| formula | symmetry | theory | volume per atom [Å3/atom] | observed |
|---|---|---|---|---|
| beta1-V2H | - | DFT-r2SCAN | 9 | - |
| La3ScO6 | Ia-3 | DFT-r2SCAN | 17 | - |
| tetragonal BaAg6As2 | No. 123 | DFT-r2SCAN | 21 | - |
| cubic Li2MgSi | No. 215 | DFT-r2SCAN | 16 | - |
| Hf(CN2)2 | Pbcn | r²SCAN+rVV10 | 15 | - |
| monoclinic Li2Ni3RhO8 | No. 12 | r²SCAN+U | 10 | - |
| cubic Mg6TiO8 | No. 225 | DFT-r2SCAN | 10 | - |
| stannite Cu2ZnSiTe4 | - | r²SCAN+rVV10 | 26 | - |
| tetragonal Al2SiTe | No. 122 | r²SCAN+rVV10 | 26 | - |
| monoclinic C14H12O3N4 | No. 4 | r²SCAN+D4 | 9 | - |
| monoclinic ReN2 | No. 14 | DFT-r2SCAN | 9 | - |
| Ba2V3O9 | P21 | r²SCAN+U | 15 | volume 14.70 Å³/atom (diffraction) |
| monoclinic YZr5N6 | No. 12 | DFT-r2SCAN | 12 | - |
| SrAgP | P63/mmc | r²SCAN+rVV10 | 23 | volume 23.09 Å³/atom (diffraction) |
| monoclinic LiAsSe2 | No. 9 | r²SCAN+rVV10 | 22 | volume 21.74 Å³/atom (100 K, diffraction) |
| neodymium orthoferrite (NdFeO3) | - | r²SCAN+U | 12 | volume 11.82 Å³/atom (293 K, diffraction) |
| ScAsO3 | Pnma | DFT-HSE06 | 12 | - |
| orthorhombic Nd2Co2Ga | No. 71 | DFT-r2SCAN | 20 | - |
| rhombohedral YNb2Fe9 | No. 166 | DFT-r2SCAN | 14 | - |
| γ′-Fe4N | No. 221 | DFT-r2SCAN | 11 | Fe4N (P-43m): volume 10.89 Å³/atom (diffraction) |
| trigonal Ta3Fe8Ga | No. 156 | DFT-r2SCAN | 13 | - |
| trigonal Ti3NbAl2 | No. 164 | DFT-PBEsol | 16 | - |
| hexagonal Tc3Rh | No. 194 | DFT-r2SCAN | 14 | - |
| defect chalcopyrite ZnGa2Se4 | - | DFT-r2SCAN | 24 | - |
| monoclinic ZrSe3 | No. 11 | rev-vdW-DF2 | 24 | volume 23.89 Å³/atom (diffraction) |
| tetragonal Ni2PtAl3 | No. 123 | DFT-r2SCAN | 13 | - |
| mooihoekite Cu9Fe9S16 | - | DFT-r2SCAN | 17 | volume 17.74 Å³/atom (diffraction) |
| orthorhombic ErMnSi | No. 62 | DFT-r2SCAN | 19 | - |
| orthorhombic NbNiAs2 | No. 62 | DFT-r2SCAN | 15 | volume 15.42 Å³/atom (diffraction) |
| tetragonal Zr5Au3 | No. 123 | DFT-r2SCAN | 21 | - |
| tetragonal LiBeAs | No. 129 | DFT-r2SCAN | 14 | volume 14.57 Å³/atom (diffraction) |
| orthorhombic YPdGa | No. 62 | DFT-r2SCAN | 20 | - |